Simulation summary

With TPSS, we obtain for rhombohedral FrKCl2 [R-3m] a volume per atom of 40 Å^3/atom.

With PBE0, we obtain for HfSn5Se12 [C2] (remark: doubtful: it relaxed to a cell whose proportions differ from the given one's by over 8%) a volume per atom of 37 Å^3/atom.

Calculations on tetragonal tin(IV) oxide (SnO2) [P42/nmc] with DFT-r2SCAN yield a volume per atom of 11 Å^3/atom. Experiment gives SnO2 (P42/mnm) a volume of 11.92 Å³/atom (diffraction).

With MACE-MPA-0 (machine-learned potential), we obtain for Cr3N2 [R-3m] a volume per atom of 9 Å^3/atom.

With rev-vdW-DF2, we obtain for cubic strontium metagermanate a volume per atom of 11 Å^3/atom. In the lab, SrGeO3 (C2/c) shows a volume of 15.91 Å³/atom (293 K, diffraction).

Calculations on triclinic LiF2 [P-1] with DFT-r2SCAN yield a volume per atom of 11 Å^3/atom.

With PET-OMat-S (machine-learned potential), we obtain for orthorhombic TaNb2Mo3 [Cmmm] a volume per atom of 17 Å^3/atom.

With DFT-r2SCAN, we obtain for TiWIrAl3 [Amm2] a volume per atom of 15 Å^3/atom.

With r2SCAN+D3(BJ)+SOC, we obtain for tetragonal LiAlSiSe4 [I-4] a volume per atom of 24 Å^3/atom.

With HSEsol, we obtain for tetragonal MgLaMn2Al [I-4m2] (remark: doubtful: it relaxed to a cell whose proportions differ from the given one's by over 8%) a volume per atom of 23 Å^3/atom.

With DFT-PBEsol, we obtain for BaSr3Mg2SbAs3 [Cm] a volume per atom of 30 Å^3/atom.

With PET-OMAD-S+D3(BJ) (machine-learned potential), we obtain for wurtzite beryllium monoxide (+1% (10-10) biaxial strain) a volume per atom of 7 Å^3/atom. Experimentally, unstrained BeO (P63mc) has a volume of 6.90 Å³/atom (diffraction).